Calculated properties

r2SCAN+rVV10 run on LiMg8Ge4 (Pm-3m, cubic) finished: bulk modulus B = 53 GPa
r²SCAN run on CaCu2O4 (I41/a, tetragonal) finished: bulk modulus B = 132 GPa
r²SCAN run on Y3GaO (Pnma, orthorhombic) finished: bulk modulus B = 80 GPa
GGA-PBEsol run on Ti3WC4 (R-3m) finished: bulk modulus B = 298 GPa
r²SCAN run on Al5Si (Cmmm) finished: bulk modulus B = 92 GPa
r²SCAN run on Ca3InP3 (Pnma, orthorhombic) finished: bulk modulus B = 52 GPa
r²SCAN run on Sc7Hf16VN16 (Fmmm, orthorhombic) finished: bulk modulus B = 179 GPa
r2SCAN+U run on CoMn(PO4)2 (P21/m, monoclinic) finished: bulk modulus B = 67 GPa
r²SCAN run on YPdAu2 (Pmmn) finished: bulk modulus B = 126 GPa
r²SCAN run on GdV2O4 (Pnma, orthorhombic) finished: bulk modulus B = 191 GPa
GGA-PBEsol run on NbRe (Cmmm, orthorhombic) finished: bulk modulus B = 284 GPa
r2SCAN+rVV10 run on RbSbSe2 (P-1, triclinic) finished: bulk modulus B = 19 GPa
r²SCAN run on BaAu3Ga2 (Pnma, orthorhombic) finished: bulk modulus B = 74 GPa
r2SCAN+rVV10 run on PbBiO2Cl (Cmcm) finished: bulk modulus B = 58 GPa [measured: PbBiO2Cl (tetragonal Sillen X, I4/mmm): bulk modulus = 56 GPa (powder, 300 K, high-pressure synchrotron XRD)]
r²SCAN run on Zr2Ni2Hg (P4/mbm, tetragonal) finished: bulk modulus B = 144 GPa
r²SCAN run on Fe3GaSi2 (P6/mmm, hexagonal) finished: bulk modulus B = 150 GPa